Simulation summary

Hf6Zr2N (space group Fm-3m), (111) surface, 20.6 Å film by optB88-vdW (remark: doubtful: it includes the strain energy of another functional's geometry) -> γ_surf 1.95 J m-2
InGaAl4As6 (space group P3m1), neutral Al-on-As antisite defect (site 2 of 6), 48-site supercell, all Δμ = 0 relative to the elemental phases by r²SCAN+D3(BJ) (remark: doubtful) -> E_f 3.91 eV
Cr2AgS4 (space group C2/m), (001)-oriented surface, slab thickness = 5.3 Å by DFT (PBEsol) (remark: doubtful) -> net magnetization 0.09 μ_B/atom
Be2Cd2Zn3S7 (space group Cm), Cu replacing Cd (site 2 of 2), sublattice concentration 1/6 by HSE06 hybrid DFT (remark: doubtful: a hybrid seldom loses a moment, so this one has probably kept a false state from its start) -> calculated largest Eg near the Fermi energy 2.974 eV, calculated HOMO-LUMO gap 0.000 eV, net spin magnetization integrated over the cell 0.000 μ_B, maximum local spin moment 0.001 μ_B
BaVRuO6 (space group P312), (11-20) surface, 7.7 Å film by HSE12 (remark: not the ground state) -> calculated energy gap 2.62 eV
Y4AlSe2 (space group Cmcm), (010)-oriented surface, slab thickness = 13.2 Å by r2SCAN meta-GGA -> γ_surf 1.01 J m-2
MnRh2Ga4 (space group P4/mmm), neutral Ga vacancy, supercell size: 28 atoms by DFT (PBEsol) -> DOS near EF (about ±0.4 eV) 0.470 states/eV per atom, degree of spin polarisation around EF -1.50 %, net spin magnetization integrated over the cell 0.655 μ_B, maximum local spin moment 2.636 μ_B
LaNi4Ge2 (space group I4/mcm) by DFT (PBEsol) -> cell volume per atom 14.4 Å3/atom
Pb2CdSnSe4 (space group R3m), (11-20) surface, 4.2 Å film by HSE06 hybrid DFT -> calculated Eg^dir 2.248 eV
AuAlClBr3, sheet by HSEsol -> calculated largest Eg near the Fermi energy 4.420 eV, calculated HOMO-LUMO gap 4.420 eV
gallium(III) nitride, Re replacing Ga, Re doping level: 6.25% by HSE06 hybrid DFT -> calculated largest Eg near the Fermi energy 2.450 eV, calculated HOMO-LUMO gap 0.716 eV [expt.: undoped GaN (wurtzite, P63mc): band gap = 3.4 eV (optical)]
ordered In0.5Ga1.5NAs (space group R3m), Si replacing N (next to 3 Ga and 1 In), sublattice concentration 1/8 by DFT-LDA (remark: doubtful: it includes the strain energy of another functional's geometry) -> substitution energy 0.62 eV